Q: What does PET-MAD-S 1.6 (machine-learned potential) give for CsGeBrI<sub>2</sub> (P4/mmm)?
A: The volume per atom is 39.2 Å^3/atom.

In experiments on NiSi (Pnma), the volume is 12.09 Å³/atom (diffraction).
Task: estimate the GFN1-xTB (tight binding) result for MnP-type NiSi (Pnma) (remark: doubtful: it relaxed to a cell whose proportions differ from the given one's by over 8%).
Answer: volume per atom 13.9 Å^3/atom

Task: estimate the GGA-PBEsol result for PtCo3GeSi3 (R3).
Answer: volume per atom 11.8 Å^3/atom

Task: estimate the MACE-MPA-0 (machine-learned potential) result for ordered WGe<sub>0.5</sub>Si<sub>1.5</sub> (Amm2) (+1% uniaxial strain parallel to [100]).
Answer: volume per atom 14.0 Å^3/atom

Task: estimate the vdW-DF-C09 result for BiSbSeTe<sub>2</sub> (R3m).
Answer: volume per atom 31.5 Å^3/atom

Q: What does rigid-ion Morse (force field) give for Ti<sub>3</sub>SrBa<sub>2</sub>O<sub>9</sub> (P4mm) (remark: doubtful)?
A: The volume per atom is 12.6 Å^3/atom.

Task: estimate the GGA-PBE result for Cd<sub>2</sub>K<sub>4</sub>CS<sub>2</sub> (P4/mmm) (external pressure of 0.5 GPa).
Answer: volume per atom 27.4 Å^3/atom

Task: estimate the GGA-PBEsol result for Ge2ZrTiO6 (R3m).
Answer: volume per atom 13.1 Å^3/atom

In experiments on unstrained TaNO (P21/c), the volume is 10.66 Å³/atom (diffraction).
Q: What does PET-MAD-S 1.6 (machine-learned potential) give for β-TaNO (under biaxial strain of -1.5% in the (001) plane)?
A: The volume per atom is 10.5 Å^3/atom.

Task: estimate the PET-OMat-S (machine-learned potential) result for In<sub>2</sub>NP (P3m1) (under biaxial strain of +1.6% in the (10-10) plane).
Answer: volume per atom 21.4 Å^3/atom

Experiment gives unstrained Si2N2O (Cmc21) a volume of 11.81 Å³/atom (diffraction).
Task: estimate the GGA-PBE result for Si2N2O (Cmc21) (-1% uniaxial strain along [100]).
Answer: volume per atom 12.1 Å^3/atom

Task: estimate the GGA-PBE result for Be2Cu (Fd-3m) (at 9 GPa).
Answer: volume per atom 8.5 Å^3/atom

Q: What does r²SCAN give for L12 AuPd<sub>3</sub>?
A: The volume per atom is 15.6 Å^3/atom.

Q: What does GFN1-xTB (tight binding) give for IrCo3Si4 (R3) (+1% uniaxial strain along [0001])?
A: The volume per atom is 12.4 Å^3/atom.

Q: What does PW91 give for ordered Sn<sub>0.75</sub>Ge<sub>0.25</sub> (P-4m2) (under biaxial strain of -0.8% in the (001) plane)?
A: The volume per atom is 33.2 Å^3/atom.

In experiments on unstrained ZnS (F-43m), the volume is 19.84 Å³/atom (diffraction).
Task: estimate the Stillinger-Weber (force field) result for cubic ZnS (under biaxial strain of +0.8% in the (001) plane).
Answer: volume per atom 19.9 Å^3/atom

Q: What does r²SCAN give for Sn<sub>3</sub>TiS<sub>4</sub>Se<sub>4</sub> (C2/m) (under biaxial strain of +2% in the (010) plane)?
A: The volume per atom is 25.3 Å^3/atom.

Q: What does GGA-PBEsol give for SnPbSeTe (P4/mmm) (under biaxial strain of -3% in the (001) plane)?
A: The volume per atom is 28.4 Å^3/atom.

Q: What does PET-OMat-S (machine-learned potential) give for ordered SnZnSe<sub>1.5</sub>Te<sub>0.5</sub> (Pmmm)?
A: The volume per atom is 25.2 Å^3/atom.

Q: What does GGA-PBEsol give for SnPdNiAg (P3m1)?
A: The volume per atom is 16.4 Å^3/atom.

Task: estimate the PBE+U result for Cr<sub>2</sub>Bi<sub>2</sub>SrO<sub>7</sub> (C2).
Answer: volume per atom 15.5 Å^3/atom

Q: What does PBE+D3(BJ) give for ordered Mg<sub>0.5</sub>Zn<sub>0.5</sub>O (P3m1) (under biaxial strain of +2.4% in the (0001) plane)?
A: The volume per atom is 12.2 Å^3/atom.

When PbLi3 (Fm-3m) is measured, the volume is 18.69 Å³/atom (diffraction).
Q: What does GGA-PBEsol give for PbLi<sub>3</sub> (Fm-3m)?
A: The volume per atom is 18.0 Å^3/atom.

Task: estimate the GGA-PBEsol result for ordered Sn<sub>0.5</sub>Ge<sub>0.5</sub>Te (Cm).
Answer: volume per atom 28.5 Å^3/atom